First-principles data

Crystal	Space group	Case	Theory	Remark	Result	lab value
Al1 B1 Sb2	P3m1	-	TPSS	-	near-Fermi-level density of states (DOS, window half-width ≈ 0.4 eV) 0.121 states/eV per atom	-
Ge2 Ni1 Pd1	P21/m	periodic 1/1 multilayer	DFT (PBEsol)	-	near-Fermi-level density of states (DOS, window half-width ≈ 0.4 eV) 0.329 states/eV per atom	-
face-centered cubic Co	-	-	DFT (PBEsol)	-	near-Fermi-level density of states (DOS, window half-width ≈ 0.4 eV) 1.105 states/eV per atom; spin polarization near the Fermi level -70.89 %; maximum spin magnetic moment on a single atom 1.752 μB	Co (cubic close-packed (fcc), nanocrystalline, Fm-3m): ordered moment = 1.8 μB (film, 21.6 nm, for Co, 300 K, SQUID magnetometry)
Nb2GaC MAX phase	P63/mmc	-	DFT (PBE)	-	near-Fermi-level density of states (DOS, window half-width ≈ 0.4 eV) 0.419 states/eV per atom	-
Al4 Cu1 Ni1 Rh1 Ru1	Pm	periodic 2/2 multilayer	DFT (LDA)	-	near-Fermi-level density of states (DOS, window half-width ≈ 0.4 eV) 0.350 states/eV per atom	-
Co1 Fe2 Ni2	P4/n	periodic 2/2 multilayer	DFT (PBEsol)	doubtful: the average over energy may be far from the value at the Fermi level itself, and can even change the other way	near-Fermi-level density of states (DOS, window half-width ≈ 0.4 eV) 1.165 states/eV per atom; spin polarization near the Fermi level -55.03 %	-
As1 Ga2 N1	P3m1	-	LAK	-	near-Fermi-level density of states (DOS, window half-width ≈ 0.4 eV) 0.100 states/eV per atom	-
RuOs	P-6m2	3 + 3 superlattice	PW91	-	near-Fermi-level density of states (DOS, window half-width ≈ 0.4 eV) 0.758 states/eV per atom	-
WMoCSi	P3m1	-	DFT (LDA)	-	near-Fermi-level density of states (DOS, window half-width ≈ 0.4 eV) 0.430 states/eV per atom	-
Ta2HfNbV2C4	Pm	1 + 1 superlattice	AM05	-	near-Fermi-level density of states (DOS, window half-width ≈ 0.4 eV) 0.338 states/eV per atom	-
N2 Ti1 Zr1	P-6m2	periodic 3/3 multilayer	DFT (LDA)	-	near-Fermi-level density of states (DOS, window half-width ≈ 0.4 eV) 0.343 states/eV per atom	-
PdNiGeSi	Pm	-	DFT (LDA)	-	near-Fermi-level density of states (DOS, window half-width ≈ 0.4 eV) 0.306 states/eV per atom	-
C1 F1 La1 Y1	R-3m	periodic 2/2 multilayer	WC	-	near-Fermi-level density of states (DOS, window half-width ≈ 0.4 eV) 0.333 states/eV per atom	-
C4 Hf1 Zr3	Cmmm	-	BLYP	-	near-Fermi-level density of states (DOS, window half-width ≈ 0.4 eV) 0.157 states/eV per atom	-
Al1 As2 Ga2 In1 N2	Pmm2	periodic 2/2 multilayer	DFT (PBEsol)	-	near-Fermi-level density of states (DOS, window half-width ≈ 0.4 eV) 0.150 states/eV per atom	-
Cu4 Nb1 Ta1 Ti2	P4/mmm	-	rSCAN	doubtful	near-Fermi-level density of states (DOS, window half-width ≈ 0.4 eV) 0.947 states/eV per atom	-
Co3 Mo1 Ni3 W1	P3m1	periodic 2/2 multilayer	DFT (PBE)	-	near-Fermi-level density of states (DOS, window half-width ≈ 0.4 eV) 0.977 states/eV per atom	-
Co6 Mo1 W1	P-6m2	-	DFT (r2SCAN)	-	near-Fermi-level density of states (DOS, window half-width ≈ 0.4 eV) 0.761 states/eV per atom; spin polarization near the Fermi level -3.27 %; maximum spin magnetic moment on a single atom 0.929 μB	-
TiMoSSe2Te	Pm	1 + 1 superlattice	rev-vdW-DF2	-	near-Fermi-level density of states (DOS, window half-width ≈ 0.4 eV) 0.364 states/eV per atom	-
Ni	Fm-3m	-	DFT (PBE)	-	near-Fermi-level density of states (DOS, window half-width ≈ 0.4 eV) 1.496 states/eV per atom; spin polarization near the Fermi level -65.70 %; maximum spin magnetic moment on a single atom 0.655 μB	ordered moment = 0.6 μB (for Ni, reduced to saturation at 0 K)
Ag1 Pd1	P3m1	periodic 2/2 multilayer	DFT (PBE)	doubtful	near-Fermi-level density of states (DOS, window half-width ≈ 0.4 eV) 0.730 states/eV per atom	-
antiperovskite CdCNi3	-	-	LAK	doubtful	near-Fermi-level density of states (DOS, window half-width ≈ 0.4 eV) 0.636 states/eV per atom	-
TaNbPb2S4	P-6m2	1 + 1 superlattice	SCAN	-	near-Fermi-level density of states (DOS, window half-width ≈ 0.4 eV) 0.324 states/eV per atom	-
C1 N1 Nb1 Zr1	P4mm	periodic 2/2 multilayer	DFT (PBE)	-	near-Fermi-level density of states (DOS, window half-width ≈ 0.4 eV) 0.388 states/eV per atom; shear modulus (VRH average) 159.3 GPa; Hill-averaged Young's modulus 396.4 GPa	-
C1 Ge1 Pb4 Sn2	P3m1	periodic 1/1 multilayer	DFT (r2SCAN)	-	near-Fermi-level density of states (DOS, window half-width ≈ 0.4 eV) 0.406 states/eV per atom	-
AuAgSn2	Pmma	-	DFT (PBE)	-	near-Fermi-level density of states (DOS, window half-width ≈ 0.4 eV) 0.353 states/eV per atom	-
Ca1 Sb2	Cmcm	-	DFT (PBEsol)	-	near-Fermi-level density of states (DOS, window half-width ≈ 0.4 eV) 0.315 states/eV per atom	-
C1 Pb1 Si1 Sn1	Pm	periodic 2/2 multilayer	r2SCAN+D3(BJ)	-	near-Fermi-level density of states (DOS, window half-width ≈ 0.4 eV) 0.159 states/eV per atom	-
In1 S2 Ta1	P-6m2	-	revPBE	-	near-Fermi-level density of states (DOS, window half-width ≈ 0.4 eV) 0.398 states/eV per atom	-
Ir1 Ru1	P4/mmm	periodic 3/3 multilayer	DFT (PBE)	-	near-Fermi-level density of states (DOS, window half-width ≈ 0.4 eV) 1.006 states/eV per atom; free-carrier plasma energy averaged over all directions 8.660 eV; basal-plane Drude plasma energy ħω_p 9.041 eV; unscreened plasma frequency along c 7.841 eV; ⟨ρλ⟩ (orientational average) 4.459 10⁻¹⁶ Ω m²; ab-plane ρ × λ 4.088 10⁻¹⁶ Ω m²	-
S2 Se2 Ti1 Zr1	P3m1	periodic 4/4 multilayer	DFT (LDA)	-	near-Fermi-level density of states (DOS, window half-width ≈ 0.4 eV) 0.248 states/eV per atom	-
Heusler LiAg2Sn	-	-	LAK	-	near-Fermi-level density of states (DOS, window half-width ≈ 0.4 eV) 0.219 states/eV per atom	-